Simulation summary

According to r2SCAN, Pd₂CuSn (P4/mmm) has an average volume per atom of 15.4 A^3/atom.

At the r2SCAN level, 211 MAX phase vanadium aluminium carbide (under biaxial strain of +2.25% in the (101̄0) plane) shows an average volume per atom of 12.2 A^3/atom.

At the HISS+SOC level, Ta₄Os (I4/m) shows an average volume per atom of 17.1 A^3/atom.

At the SevenNet-0 (machine-learned potential) level, Ni12AlSb3 (P4/mmm) shows an average volume per atom of 12.5 A^3/atom.

At the r2SCAN level, PbHg₄S₃Se₂ (C2/m) shows an average volume per atom of 23.2 A^3/atom.

At the r2SCAN level, 15R-zinc monosulfide (uniaxial [0001] strain of -1.5%) shows an average volume per atom of 19.4 A^3/atom. Experimentally, unstrained ZnS (15-layer polytype, R3m) has a volume of 19.85 Å³/atom (diffraction).

At the SevenNet-l3i5 (machine-learned potential) level, Fe₅PtPd₃Ni (P4mm) (under biaxial strain of -0.5% in the (100) plane) shows an average volume per atom of 13.5 A^3/atom.

At the PET-OMat-S (machine-learned potential) level, BeHg3S4 (P-43m) (-1.2% biaxial strain in the (001) plane) shows an average volume per atom of 22.9 A^3/atom.

According to EAM (force field), W₂CoAl₃ (R3̄m) (remark: doubtful: it relaxed to a cell whose proportions differ from the given one's by over 8%) has an average volume per atom of 15.3 A^3/atom.

At the LDA level, In₇PAs₄Sb₂ (R3m) shows an average volume per atom of 28.9 A^3/atom.

According to PBEsol, ordered LaZnSi₀.₅Ge₀.₅ (P6̄m2) has an average volume per atom of 22.0 A^3/atom.

According to r2SCAN, PtNi₃Ge₄ (Pm) has an average volume per atom of 14.1 A^3/atom.

At the r2SCAN level, A15 V₃Co (uniaxial [001] strain of -1%) shows an average volume per atom of 12.2 A^3/atom.

According to PBEsol, In₄GaP₄Bi (R3m) has an average volume per atom of 26.5 A^3/atom.

According to HSE06, KZnAs (P6₃/mmc) has an average volume per atom of 26.9 A^3/atom. As measured, it has a volume of 26.43 Å³/atom (diffraction).

According to SOGGA, Cd2Pb3Sn3S8 (Pmm2) (+1.5% uniaxial strain along [100]) has an average volume per atom of 23.2 A^3/atom.

According to r2SCAN, WRu₂Ni₃Al₄ (P4mm) (uniaxial [110] strain of +3%) has an average volume per atom of 12.9 A^3/atom.

According to SevenNet-0 (machine-learned potential), PbCd2SeTe2 (P3m1) has an average volume per atom of 37.1 A^3/atom.

At the rev-vdW-DF2 level, VW₂Si₆ (Immm) (at 16 GPa) shows an average volume per atom of 12.5 A^3/atom.

According to HSE06, Li2HfF6 (P-31m) has an average volume per atom of 11.1 A^3/atom. Experiment gives it a volume of 11.06 Å³/atom (293 K, diffraction).

At the GFN1-xTB (tight binding) level, ScB₃N₄ (Cm) shows an average volume per atom of 9.0 A^3/atom.

According to rMS-RPBEl, dizirconium silicide (I4/mcm) has an average volume per atom of 19.4 A^3/atom. In the lab, it shows a volume of 19.39 Å³/atom (diffraction).

According to r2SCAN, Rb2CaMgSb2 (P21/m) has an average volume per atom of 37.7 A^3/atom.

At the PBEsol level, Cu₂ZnPbS₄ (I4̄2m) (remark: doubtful: it relaxed to a cell whose proportions differ from the given one's by over 8%) shows an average volume per atom of 20.2 A^3/atom.

At the PET-OMat-S (machine-learned potential) level, LaCu₂AsP (Cmmm) shows an average volume per atom of 18.0 A^3/atom.

At the SCAN+rVV10 level, chalcopyrite CdGeAs2 (I-42d) (at 0.5 GPa) shows an average volume per atom of 24.7 A^3/atom.

At the PET-MAD-S 1.6 (machine-learned potential) level, alpha-quartz germanium(IV) oxide (P3₁21) (uniaxial [11̄00] strain of -0.75%) shows an average volume per atom of 13.6 A^3/atom. When unstrained GeO2 (P3221) is measured, the volume is 13.53 Å³/atom (diffraction).

According to MACE-MPA-0 (machine-learned potential), SrNiPdGeSi (Pma2) has an average volume per atom of 18.3 A^3/atom.

At the r2SCAN+rVV10 level, MnZnB (Cmmm) shows an average volume per atom of 10.8 A^3/atom.

At the r2SCAN level, YRu₂Zn₃ (P6/mmm) shows an average volume per atom of 16.4 A^3/atom.

At the MS2 level, Sr₂HFBr₂ (P4̄m2) shows an average volume per atom of 21.9 A^3/atom.

At the LDA level, Mo2STe3 (P-3m1) (P3m1 order with 14% unlike pairs) shows an average volume per atom of 22.2 A^3/atom.